{"compound": "MgZnSe2", "space_group": "I-42d", "method": "PET-OMAD-S (machine-learned potential)", "VRH shear modulus G [GPa]": 19.22, "aggregate Young's modulus Y (VRH) [GPa]": 51.44, "c11 [GPa]": 69.61, "c12 [GPa]": 45.19, "c13 [GPa]": 45.36, "c33 [GPa]": 66.81}
{"compound": "Al2S2Se", "space_group": "Immm", "method": "PET-MAD-S 1.6 (machine-learned potential)", "VRH shear modulus G [GPa]": 51.82, "aggregate Young's modulus Y (VRH) [GPa]": 126.0, "VRH Poisson's ratio": 0.215, "v_L (polycrystal) [km/s]": 6.488, "transverse acoustic velocity v_T in polycrystalline form [km/s]": 3.908, "elastic Debye temperature θ_D [K]": 479.8}
{"compound": "Ag2Ga2La", "space_group": "I4/mmm", "method": "SevenNet-l3i5 (machine-learned potential)", "remark": "doubtful: it relaxed to a cell whose proportions differ from the given one's by over 8%", "VRH shear modulus G [GPa]": 19.74, "aggregate Young's modulus Y (VRH) [GPa]": 54.25, "c11 [GPa]": 87.96, "c12 [GPa]": 58.57, "c13 [GPa]": 65.82, "c33 [GPa]": 93.95}
{"compound": "Ti3Al (trititanium aluminide)", "space_group": "P63/mmc", "method": "r2SCAN meta-GGA", "VRH shear modulus G [GPa]": 63.15, "aggregate Young's modulus Y (VRH) [GPa]": 161.5, "c11 [GPa]": 197.4, "c12 [GPa]": 94.09, "c13 [GPa]": 66.65, "c33 [GPa]": 245.2, "experiment": "shear modulus = 59 GPa, Young's modulus = 145 GPa (polycrystal, 298 K, stoichiometric binary), C11 = 183.2 GPa (single crystal, rectangular parallelepiped resonance), C12 = 87.8 GPa, C13 = 62.6 GPa (single crystal, rectangular parallelepiped resonance), C33 = 218.7 GPa"}
{"compound": "W4Cu3", "space_group": "P6/mmm", "method": "PET-MAD-S 1.6 (machine-learned potential)", "VRH shear modulus G [GPa]": 82.08, "aggregate Young's modulus Y (VRH) [GPa]": 219.7, "c11 [GPa]": 387.4, "c12 [GPa]": 187.0, "c13 [GPa]": 99.64, "c33 [GPa]": 489.9}
{"compound": "Ga2PdV", "space_group": "P4/mmm", "method": "PET-OMat-S (machine-learned potential)", "VRH shear modulus G [GPa]": 43.51, "aggregate Young's modulus Y (VRH) [GPa]": 118.0, "c11 [GPa]": 226.2, "c12 [GPa]": 57.92, "c13 [GPa]": 122.3, "c33 [GPa]": 172.4}
{"compound": "AlN2SiZr4", "space_group": "P-6m2", "method": "PET-MAD-S 1.6 (machine-learned potential)", "VRH shear modulus G [GPa]": 92.04, "aggregate Young's modulus Y (VRH) [GPa]": 226.7, "c11 [GPa]": 245.9, "c12 [GPa]": 82.49, "c13 [GPa]": 95.42, "c33 [GPa]": 227.2}
{"compound": "TiTaAl2", "space_group": "Cmmm", "method": "SevenNet-0 (machine-learned potential)", "VRH shear modulus G [GPa]": 26.58, "aggregate Young's modulus Y (VRH) [GPa]": 75.23, "VRH Poisson's ratio": 0.415, "v_L (polycrystal) [km/s]": 5.074, "transverse acoustic velocity v_T in polycrystalline form [km/s]": 1.932, "elastic Debye temperature θ_D [K]": 256.4}
{"compound": "BaMgSbH", "space_group": "P3m1", "method": "PET-OMat-S (machine-learned potential)", "VRH shear modulus G [GPa]": 23.92, "aggregate Young's modulus Y (VRH) [GPa]": 57.56, "c11 [GPa]": 81.52, "c12 [GPa]": 27.43, "c13 [GPa]": 17.05, "c33 [GPa]": 34.66}
{"compound": "Ca2La4Pd5Pt", "space_group": "I4/mmm", "method": "PET-OMat-S (machine-learned potential)", "VRH shear modulus G [GPa]": 18.94, "aggregate Young's modulus Y (VRH) [GPa]": 51.36, "maximum zone-centre phonon frequency ω_max of the modelled cell [cm^-1]": 179.9, "formation energy referenced to the P4/mmm phases of CaLa2Pd3 and CaLa2Pt3 [meV/atom]": -5.025, "VRH Poisson's ratio": 0.356, "v_L (polycrystal) [km/s]": 3.293}
{"compound": "La2CuAl", "space_group": "Pmm2", "method": "PET-OMat-S (machine-learned potential)", "VRH shear modulus G [GPa]": 22.73, "aggregate Young's modulus Y (VRH) [GPa]": 57.73, "VRH Poisson's ratio": 0.270, "v_L (polycrystal) [km/s]": 3.446, "transverse acoustic velocity v_T in polycrystalline form [km/s]": 1.934, "elastic Debye temperature θ_D [K]": 218.7}
{"compound": "InAl7As5Sb3", "space_group": "R3m", "method": "PET-OMat-S+D3(BJ) (machine-learned potential)", "VRH shear modulus G [GPa]": 31.38, "aggregate Young's modulus Y (VRH) [GPa]": 80.39, "c11 [GPa]": 107.6, "c12 [GPa]": 38.84, "c13 [GPa]": 34.22, "c33 [GPa]": 120.5}
{"compound": "Al2NP", "space_group": "Pmn21", "method": "DFT (PBEsol)", "VRH shear modulus G [GPa]": 52.24, "aggregate Young's modulus Y (VRH) [GPa]": 136.8, "VRH Poisson's ratio": 0.309, "calculated Vickers hardness (empirical relation) [GPa]": 7.888, "v_L (polycrystal) [km/s]": 8.193}
{"compound": "ordered Zr0.5Ti0.5Br4", "space_group": "P2", "method": "rVV10", "VRH shear modulus G [GPa]": 7.78, "aggregate Young's modulus Y (VRH) [GPa]": 20.06, "VRH Poisson's ratio": 0.289}
{"compound": "KAl2F7", "space_group": "Cmmm", "method": "SevenNet-0+D3(BJ) (machine-learned potential)", "remark": "doubtful: the cell is unstable against strain in DFT", "VRH shear modulus G [GPa]": 38.10, "aggregate Young's modulus Y (VRH) [GPa]": 101.8, "VRH Poisson's ratio": 0.336, "v_L (polycrystal) [km/s]": 6.778, "transverse acoustic velocity v_T in polycrystalline form [km/s]": 3.368, "elastic Debye temperature θ_D [K]": 503.3}
{"compound": "ordered Cd0.75Hg0.25S0.5Te0.5", "space_group": "R3m", "method": "PET-OMAD-S (machine-learned potential)", "VRH shear modulus G [GPa]": 13.48, "aggregate Young's modulus Y (VRH) [GPa]": 36.93, "c11 [GPa]": 71.46, "c12 [GPa]": 36.76, "c13 [GPa]": 32.46, "c33 [GPa]": 79.62}
{"compound": "AsPSc2Se6Te2", "space_group": "P1", "method": "PET-OMat-S (machine-learned potential)", "VRH shear modulus G [GPa]": 13.07, "aggregate Young's modulus Y (VRH) [GPa]": 32.60, "VRH Poisson's ratio": 0.247, "v_L (polycrystal) [km/s]": 3.009, "transverse acoustic velocity v_T in polycrystalline form [km/s]": 1.744, "elastic Debye temperature θ_D [K]": 185.9}
{"compound": "MgSiO3", "space_group": "C2/m", "method": "PET-MAD-S 1.6 (machine-learned potential)", "VRH shear modulus G [GPa]": 92.79, "aggregate Young's modulus Y (VRH) [GPa]": 227.1, "VRH Poisson's ratio": 0.224, "v_L (polycrystal) [km/s]": 8.823, "transverse acoustic velocity v_T in polycrystalline form [km/s]": 5.265, "elastic Debye temperature θ_D [K]": 806.4, "experiment": "MgSiO3 (bridgmanite, Pnma): longitudinal speed of sound = 10.94 km/s; MgSiO3 (enstatite, Pbca): Poisson's ratio = 0.22, Debye temperature = 731 K (from elastic constants, from room-temperature mean sound velocity); MgSiO3 (enstatite, orthorhombic pyroxene): shear modulus = 75.7 GPa (298 K, isotropic average); MgSiO3 (perovskite, Pnma): transverse speed of sound = 6.69 km/s (298 K); MgSiO3 (phase not stated): Young's modulus = 90 GPa (ceramic)"}
{"compound": "PdZn5", "space_group": "P-62m", "method": "SevenNet-0 (machine-learned potential)", "remark": "doubtful: it relaxed to a cell whose proportions differ from the given one's by over 8%", "VRH shear modulus G [GPa]": 12.35, "aggregate Young's modulus Y (VRH) [GPa]": 35.38, "c11 [GPa]": 130.7, "c12 [GPa]": 97.45, "c13 [GPa]": 79.01, "c33 [GPa]": 78.93}
{"compound": "AgCu3Rh2", "space_group": "P4/mmm", "method": "SevenNet-l3i5 (machine-learned potential)", "remark": "doubtful: it relaxed to a cell whose proportions differ from the given one's by over 8%", "VRH shear modulus G [GPa]": 43.59, "aggregate Young's modulus Y (VRH) [GPa]": 120.0, "c11 [GPa]": 199.3, "c12 [GPa]": 132.1, "c13 [GPa]": 154.5, "c33 [GPa]": 175.3}
{"compound": "TaTi2N3", "space_group": "Amm2", "method": "PET-OMAD-S (machine-learned potential)", "VRH shear modulus G [GPa]": 178.1, "aggregate Young's modulus Y (VRH) [GPa]": 436.5, "VRH Poisson's ratio": 0.226, "v_L (polycrystal) [km/s]": 7.503, "transverse acoustic velocity v_T in polycrystalline form [km/s]": 4.466, "elastic Debye temperature θ_D [K]": 686.0}
{"compound": "P2Sc3Se", "space_group": "Immm", "method": "MACE-MPA-0 (machine-learned potential)", "VRH shear modulus G [GPa]": 66.31, "aggregate Young's modulus Y (VRH) [GPa]": 158.9, "VRH Poisson's ratio": 0.198, "v_L (polycrystal) [km/s]": 6.664, "transverse acoustic velocity v_T in polycrystalline form [km/s]": 4.087, "elastic Debye temperature θ_D [K]": 501.4}
{"compound": "GeMg2N4Zr", "space_group": "Pmn21", "method": "DFT (PBEsol)", "VRH shear modulus G [GPa]": 57.74, "aggregate Young's modulus Y (VRH) [GPa]": 152.0, "VRH Poisson's ratio": 0.317, "v_L (polycrystal) [km/s]": 7.035, "transverse acoustic velocity v_T in polycrystalline form [km/s]": 3.645}
{"compound": "CTaZr", "space_group": "R3m", "method": "SevenNet-l3i5 (machine-learned potential)", "VRH shear modulus G [GPa]": 59.16, "aggregate Young's modulus Y (VRH) [GPa]": 159.2, "c11 [GPa]": 284.7, "c12 [GPa]": 127.1, "c13 [GPa]": 117.0, "c33 [GPa]": 257.9}